Computed values

Task: estimate the r²SCAN result for the (001) surface of Np4Zr5C5N4 (space group I4/mmm).
Answer: surface energy γ 1.4 J m-2

Q: What does the study of a defect (r2SCAN, against HSE06's band edges) give for Na_Sr in strontium iridium tantalum oxide Sr2IrTaO6 (space group I4/m, No. 87)?
A: The defect formation energy at mid-gap under the most favorable growth conditions is -0.57 eV.

Q: What does r²SCAN give for the cobalt ruthenium silicide CoRu15Si16 (space group Fm-3m, No. 225)?
A: The K_0 is 276 GPa.

Task: estimate the r2SCAN+U+rVV10 result for the nickel molybdenum oxide NiMo2O7 (space group P-3, No. 147).
Answer: atomic volume 12 Å³ per atom

Q: What does r2SCAN+rVV10 give for Tl6HgTcP8O16F16 (space group C2/m, No. 12)?
A: The G is 7 GPa and the Young's modulus (Y) is 18 GPa.

Task: estimate the r²SCAN result for Ta2W7 intermetallic (space group Im-3m, No. 229) (no spin).
Answer: D_calc 18.69 g/cc, cohesive energy of the solid 8.06 eV atom⁻¹ and DOS at the Fermi level 0.306 per eV per atom

Q: What does r²SCAN give for PdAl (space group Pnma)?
A: The magnetic moment per atom is 0.0 Bohr magnetons per atom.

Q: What does HSE06 give for Al2SiO5 (space group C2/m, No. 12)?
A: The theoretical minimum vertical gap between the valence and conduction bands is 7.28 eV.
In the lab, Al2SiO5 (Pnma) shows a band gap of 9.1 eV (single crystal, XPS valence edge plus core-level electron energy loss onset).

Task: estimate the r2SCAN+rVV10 result for NaInGeSe4 (space group Pnma, No. 62).
Answer: K_0 30 GPa

Q: What does r²SCAN give for Hf2ZrOs4Ir2Al2Si (space group P-3m1)?
A: The magnetic moment per atom is 0.0 Bohr magnetons per atom.

Task: estimate the r²SCAN result for Hf3CoIrCuInSb2 (space group P3m1, No. 156).
Answer: magnetic moment per atom 0.0 Bohr magnetons per atom

Q: What does G₀W₀@HSE06 give for wurtzite InAs (space group P63mc) (start: HSE06)?
A: The lowest direct QP gap from one-shot GW starting from HSE06 is 0.59 eV and the G0W0 offset of the lowest direct gap above the band gap (HSE06 starting point) is 0.00 eV.
Experimentally, InAs (wurtzite, P63mc) has a band gap of 0.44 eV (nanostructure, 300 K, polarized photocurrent spectroscopy).